First-principles data

Ca₃Cd₂Cu₂As₄ (P-3m1), (11-20) biaxial strain, ε = -1.5%
functional: HISS
volume per atom: 21.4 Å^3/atom

MoPt2-type VNi₂, +2% [001] uniaxial strain
functional: DFT (r2SCAN)
volume per atom: 11.2 Å^3/atom
measured: unstrained VNi2 (Immm): volume 11.57 Å³/atom (diffraction)

Na₂MnSnI₆ (R3)
functional: hybrid DFT (HSE06)
theoretical bandgap: 2.62 eV

NaRb₂TlCl₆ (R-3)
functional: HISS
volume per atom: 29.3 Å^3/atom

KMgRhCl₆ (P312)
functional: PET-OMAD-S (machine-learned potential)
elastic stiffness c44: 7.47 GPa
VRH Poisson's ratio: 0.312
longitudinal wave velocity of the polycrystalline aggregate: 3.561 km/s
vt (polycrystal): 1.862 km/s
elastic Debye temperature θD: 209.0 K

TiCrRu5Ir (Amm2)
functional: DFT-PBEsol
remark: without LO-TO splitting
highest optical phonon frequency at Γ: 247 cm⁻¹

Sr₂Bi₂O₇ (Imma), -2.4% [001] uniaxial strain
functional: DFT (r2SCAN)
strain energy per atom: 4.607 meV/atom
uniaxial tensile stress (negative in compression): -4.083 GPa

K₂PtS₂ (Immm), (010) biaxial strain, ε = +1%
functional: DFT-PBEsol
static εr: 9.8

IrNiCu₂Al₄ (Pmmm)
functional: DFT-PBEsol
remark: without LO-TO splitting
highest optical phonon frequency at Γ: 403 cm⁻¹

Ru2RhPt (P2/m)
functional: SevenNet-l3i5 (machine-learned potential)
lowest zone-center optical phonon frequency (negative if imaginary): 37.57 cm⁻¹

YN (yttrium mononitride) (P6₃/mmc)
functional: hybrid DFT (HSE06)
theoretical Eg^dir: 2.009 eV
measured: YN (Fm-3m): smallest direct gap 1.45 eV (powder, optical absorption edge)

Pd2CuAl (I4/mmm)
functional: DFT (LDA)
D(E) averaged from about 0.2 eV below to about 0.2 eV above EF: 0.228 states/eV per atom
average Fermi velocity: 10.21 10⁵ m/s

Cd₅Cu (P4/mmm)
functional: hybrid DFT (HSE06)
remark: doubtful: it relaxed to a cell whose proportions differ from the given one's by over 8%
lowest zone-center optical phonon frequency (negative if imaginary): 35.36 cm⁻¹

Mo₂Si (I4/mcm), [100]–[001] shear strain: +1.8%
functional: DFT (r2SCAN)
remark: without LO-TO splitting
highest optical phonon frequency at Γ: 475 cm⁻¹

Ba₂S₃ (Cmc2₁)
functional: DFT-PBEsol
orientationally averaged electronic relative permittivity εr,∞: 6.295
long-wavelength refractive index n∞ averaged over polarisation directions: 2.509

HfCuGa₂ (P4/mmm)
functional: PET-OMAD-S (machine-learned potential)
elastic stiffness c44: 69.19 GPa
VRH Poisson's ratio: 0.279
longitudinal wave velocity of the polycrystalline aggregate: 4.405 km/s
vt (polycrystal): 2.441 km/s
elastic Debye temperature θD: 325.5 K

SnPbSi₂Se₆ (P312)
functional: r²SCAN+rVV10
lowest zone-center optical phonon frequency (negative if imaginary): 34.32 cm⁻¹

Cs₂MnF₂Cl₄ (I4/mmm)
functional: DFT-PBEsol
net magnetic moment μ: 0.33 Bohr magnetons per atom

ordered Ga₀.₂In₀.₈As₀.₆Sb₀.₄ (R3m)
functional: LAK
remark: doubtful: it includes the strain energy of another functional's geometry
heat of formation: -0.36 eV/atom

Y₂Ir₂Zn (Immm)
functional: DFT (r2SCAN)
D(E) averaged from about 0.2 eV below to about 0.2 eV above EF: 0.468 states/eV per atom
ħω_p (directional average): 3.979 eV
bulk resistivity × MFP, directional mean: 16.48 10⁻¹⁶ Ω m²

TiWAl (I4mm)
functional: r²SCAN+SOC
D(E) averaged from about 0.2 eV below to about 0.2 eV above EF: 0.925 states/eV per atom
average Fermi velocity: 2.483 10⁵ m/s

ordered CaGe₀.₅Si₀.₅ (Amm2)
functional: DFT-PBEsol
bulk modulus: 54 GPa

MnCo₂Al₃ (P4/mmm)
functional: hybrid DFT (HSE06)
theoretical bandgap: 0.00 eV

Cu₃TaS₃Te (R3m)
functional: rev-vdW-DF2
directionally averaged hole effective mass (harmonic mean): 0.589 mₑ

CrMoPd₈ (P4/m)
functional: r²SCAN+rVV10
remark: not the ground state
heat of formation: -0.10 eV/atom

AuGaTe₂ (I-42d), +3.6% [110] uniaxial strain
functional: DFT (LDA)
volume per atom: 28.9 Å^3/atom

TaO (tantalum monoxide) (R-3m), at a pressure of 4 GPa
functional: DFT (r2SCAN)
unit-cell edge length a: 2.791 Å
c-axis length: 9.636 Å
theoretical density: 15.10 g/cc
⟨dNN⟩: 2.275 Å
shortest bond length from Ta to its first coordination sphere: 2.275 Å
longest center-to-vertex distance in the Ta coordination polyhedron: 2.275 Å

ZrAgGa₂ (P4/mmm), (001) biaxial strain, ε = +3%
functional: DFT (r2SCAN)
theoretical bandgap: 0.00 eV

ordered In₀.₃₇₅Ga₀.₆₂₅Se₀.₆₂₅S₀.₃₇₅ (P3m1)
functional: r²SCAN+D3(BJ)
average electron effective mass: 0.17 mₑ

AgAlO₂ (silver aluminum oxide) (P6₃/mmc), +3% axial strain along [0001] at fixed cross-section
functional: DFT (r2SCAN)
remark: without LO-TO splitting
highest optical phonon frequency at Γ: 776 cm⁻¹
measured: unstrained AgAlO2 (3-layer polytype, R-3m): highest zone-centre phonon 711 cm⁻¹ (powder, Raman)

Ba4Hf3O10 (I4/mmm), at 2 GPa
functional: DFT-PBEsol
remark: without LO-TO splitting
highest optical phonon frequency at Γ: 723 cm⁻¹

CaSc₂TiO₆ (R-3)
functional: hybrid DFT (HSE06)
theoretical Eg^dir: 5.400 eV
Hill shear modulus: 67.09 GPa
E_Hill: 168.1 GPa
elastic stiffness c11: 312.3 GPa
elastic stiffness c12: 101.9 GPa
elastic stiffness c13: 38.97 GPa